Computed values

At the AM05 level, Heusler InPd2Sc (Fm-3m) shows a calculated band gap of 0.00 eV. At the WC level, ordered Sc0.5Al0.5N (R-3m) shows a calculated band gap of 0.71 eV. According to PBE0, zinc-blende SiGe (F-43m) (-0.5% biaxial strain in the (001) plane) has a calculated band gap of 1.69 eV. In experiments on Si0.5Ge0.5 (alloy, amorphous), the optical gap is 1.43 eV (film, hydrogenated a-Si,Ge:H, about 50 at.% Ge, magnetron sputtered, Tauc plot). At the GW (G₀W₀@PBE) level, cubic CaF2 shows a calculated band gap of 10.62 eV. Measurements on it find a band gap of 12.1 eV. At the GGA-PBEsol level, MoNaO2 (R-3m) (keeping the NaCoO2 lattice) shows a calculated band gap of 0.00 eV. According to GGA-PBEsol, Zn2CaSb2 (P-3m1) ((0001) plane strained biaxially by -1%) has a calculated band gap of 0.00 eV. In experiments on unstrained Zn2CaSb2 (P-3m1), the band gap is 0.26 eV (polycrystal, thermal gap from the Seebeck maximum). At the PBE0 level, CaGe2 (P-3m1) shows a calculated band gap of 0.00 eV. According to DFT-LDA, Al (under an applied pressure of 3 GPa) has a calculated band gap of 0.00 eV. In experiments on Al (Fm-3m) at ambient pressure, the band gap is 0 eV (a metal, no gap).